First-principles data

Formula & Symmetry & System & Method & Average volume per atom [Å³ per atom] & experiment \\
\hline
RbOH & P21/m & +0.8% biaxial strain in the (001) plane & PET-OMAD-S (machine-learned potential) & 16.7 & - \\
SnO2 & #180 & - & rigid-ion Morse (force field) & 24.0 & SnO2 (P42/mnm): volume 11.97 Å³/atom (diffraction) \\